First-principles data

hexagonal W2CSi (P-6m2) / PET-MAD-S 1.6 (machine-learned potential) / E_form: -0.1 eV per atom
tetragonal IrS2 (P42/mnm) / r2SCAN / D_calc: 8.033 g/cm^3 / average distance from each atom to its closest neighbor: 2.332 Å / lattice parameter a: 5.355 Å / c-axis length: 3.695 Å / mean bond length between the S site and its 3 nearest neighbours: 2.345 Å; vs expt.: IrS2 (Pnma): density 8.43 g/cm³ (298 K)
B1 NaF, +0.5% biaxial strain in the (001) plane / PBEsol / mean atomic volume: 13 A^3/atom; vs expt.: unstrained NaF (Fm-3m): volume 12.49 Å³/atom (341 K, diffraction)
GaP, at 2 GPa / HSE06@PBE / calculated band gap: 2.2 eV; vs expt.: GaP (zincblende, F-43m) at ambient pressure: band gap 2.25 eV (300 K)